Simulation summary

| formula | symmetry | case | measured | functional | calculated band gap [eV] |
|---|---|---|---|---|---|
| GaBNP | R3m | (11-20) facet, 6.4 Å film | - | HSE06@PBE | 2.12 |
| HfZrZn | - | (110) film, about 9 Å thick, with Mg for the outermost Zn | - | LDA | 0.00 |
| monoclinic ZnP<sub>2</sub> | - | (001) facet, 3.7 Å film | bulk ZnP2 (beta, monoclinic, P21/c): band gap = 1.6 eV (exciton optical spectroscopy) | HSE06@PBE | 1.45 |
| hexagonal LaCl3 | P63/m | - | optical gap = 6.53 eV (10 K, luminescence excitation spectrum) | PBE | 3.76 |
| Cd<sub>2</sub>ZnS<sub>2</sub>Se | P3m1 | - | - | PBE0@PBE | 2.21 |
| chalcopyrite CuGaSe2 | I-42d | - | band gap = 1.68 eV (bulk) | PBE0+D3(BJ) | 1.75 |
| wurtzite ZnO | P6<sub>3</sub>mc | - | band gap = 3.2 eV (wurtzite) | PBE | 0.80 |
| Sr3As4 | Fdd2 | - | - | HSE06@PBE | 1.16 |